DFT results

hexagonal Li₂Cr₃NbO₈ (P6₃mc, No. 186) was studied in PBEsol+DMFT at 600 K, paramagnetic, where its maximum DMFT instantaneous local moment √⟨m_z²⟩ equals 3.05 μ_B, its largest screened local moment along one axis from paramagnetic DMFT equals 2.9 μ_B and its DMFT band gap in the paramagnetic phase equals 2.4 eV.

orthorhombic BaNd₂NiO₅ (Immm, No. 71) was studied in PBEsol+DMFT at 600 K, paramagnetic (remark: 4f moments left out; 4f levels left out), where its maximum DMFT instantaneous local moment √⟨m_z²⟩ equals 1.90 μ_B, its largest screened local moment along one axis from paramagnetic DMFT equals 1.9 μ_B and its DMFT band gap in the paramagnetic phase equals 2.3 eV.

Within PBEsol+DMFT at 600 K, paramagnetic, rhombohedral ZnMnTi₂O₆ (R3, No. 146) is found to have a maximum DMFT instantaneous local moment √⟨m_z²⟩ of 4.81 μ_B, a largest screened local moment along one axis from paramagnetic DMFT of 4.8 μ_B and a DMFT band gap in the paramagnetic phase of 2.7 eV.

Within PBEsol+DMFT at 600 K, paramagnetic, hexagonal perovskite rubidium nickel trichloride is found to have a maximum DMFT instantaneous local moment √⟨m_z²⟩ of 1.90 μ_B, a largest screened local moment along one axis from paramagnetic DMFT of 1.9 μ_B and a DMFT band gap in the paramagnetic phase of 4.5 eV.

Within PBEsol+DMFT at 600 K, paramagnetic, orthorhombic Na₂TiCl₄ (Pbam, No. 55) is found to have a maximum DMFT instantaneous local moment √⟨m_z²⟩ of 2.07 μ_B, a largest screened local moment along one axis from paramagnetic DMFT of 2.0 μ_B and a DMFT band gap in the paramagnetic phase of 2.0 eV.

Experimentally, MgCr2O4 (Fd-3m) has a band gap of 3.47 eV (nanostructure, UV-vis absorbance). spinel magnesium chromite was studied in PBEsol+DMFT at 600 K, paramagnetic, where its maximum DMFT instantaneous local moment √⟨m_z²⟩ equals 3.05 μ_B, its largest screened local moment along one axis from paramagnetic DMFT equals 2.9 μ_B and its DMFT band gap in the paramagnetic phase equals 3.0 eV.

monoclinic Li₂Mn₃O(BO₃)₂ (Cc, No. 9) was studied in PBEsol+DMFT at 600 K, paramagnetic, where its maximum DMFT instantaneous local moment √⟨m_z²⟩ equals 4.86 μ_B, its largest screened local moment along one axis from paramagnetic DMFT equals 4.8 μ_B and its DMFT band gap in the paramagnetic phase equals 4.1 eV.

Within PBEsol+DMFT at 600 K, paramagnetic, monoclinic Ba₂CoMnO₆ (P2/c, No. 13) is found to have a maximum DMFT instantaneous local moment √⟨m_z²⟩ of 3.09 μ_B, a largest screened local moment along one axis from paramagnetic DMFT of 2.9 μ_B and a DMFT band gap in the paramagnetic phase of 0.0 eV.

Within PBEsol+DMFT at 600 K, paramagnetic, MgNiGe2O6 (C2/c) is found to have a maximum DMFT instantaneous local moment √⟨m_z²⟩ of 1.91 μ_B, a largest screened local moment along one axis from paramagnetic DMFT of 1.9 μ_B and a DMFT band gap in the paramagnetic phase of 3.7 eV.

zinc blende cobalt monoxide was studied in PBEsol+DMFT at 600 K, paramagnetic, where its maximum DMFT instantaneous local moment √⟨m_z²⟩ equals 2.87 μ_B, its largest screened local moment along one axis from paramagnetic DMFT equals 2.8 μ_B and its DMFT band gap in the paramagnetic phase equals 2.7 eV.

Within PBEsol+DMFT at 600 K, paramagnetic, monoclinic Li₂CoMnO₄ (P2/c, No. 13) is found to have a maximum DMFT instantaneous local moment √⟨m_z²⟩ of 3.13 μ_B, a largest screened local moment along one axis from paramagnetic DMFT of 3.0 μ_B and a DMFT band gap in the paramagnetic phase of 2.6 eV.

trigonal ErCrTeO₆ (P-31c, No. 163) was studied in PBEsol+DMFT at 600 K, paramagnetic (remark: 4f moments left out; 4f levels left out), where its maximum DMFT instantaneous local moment √⟨m_z²⟩ equals 3.07 μ_B, its largest screened local moment along one axis from paramagnetic DMFT equals 2.9 μ_B and its DMFT band gap in the paramagnetic phase equals 3.1 eV.

beta-cobalt(II) pyroarsenate was studied in PBEsol+DMFT at 600 K, paramagnetic, where its maximum DMFT instantaneous local moment √⟨m_z²⟩ equals 2.93 μ_B, its largest screened local moment along one axis from paramagnetic DMFT equals 2.9 μ_B and its DMFT band gap in the paramagnetic phase equals 3.2 eV.

tetragonal potassium manganese trichloride (P4/mbm, No. 127) was studied in PBEsol+DMFT at 600 K, paramagnetic, where its maximum DMFT instantaneous local moment √⟨m_z²⟩ equals 4.87 μ_B, its largest screened local moment along one axis from paramagnetic DMFT equals 4.9 μ_B and its DMFT band gap in the paramagnetic phase equals 4.5 eV.

Within PBEsol+DMFT at 600 K, paramagnetic, Mn2GeO4 (Pbam) is found to have a maximum DMFT instantaneous local moment √⟨m_z²⟩ of 4.86 μ_B, a largest screened local moment along one axis from paramagnetic DMFT of 4.8 μ_B and a DMFT band gap in the paramagnetic phase of 3.3 eV.

Within PBEsol+DMFT at 600 K, paramagnetic, Ba2La2MnW2O12 (R-3m) is found to have a maximum DMFT instantaneous local moment √⟨m_z²⟩ of 4.76 μ_B, a largest screened local moment along one axis from paramagnetic DMFT of 4.7 μ_B and a DMFT band gap in the paramagnetic phase of 2.2 eV.